We ran r2SCAN meta-GGA on Be2Cd3Se3Te2 (R3m) (external pressure of 4 GPa) and found that its volume is 20.6 Å³/atom.
When wurtzite BP (P63mc) is calculated with PBE0-1/3, the volume is 11.5 Å³/atom. Experiment gives BP (F-43m) a volume of 11.77 Å³/atom (diffraction).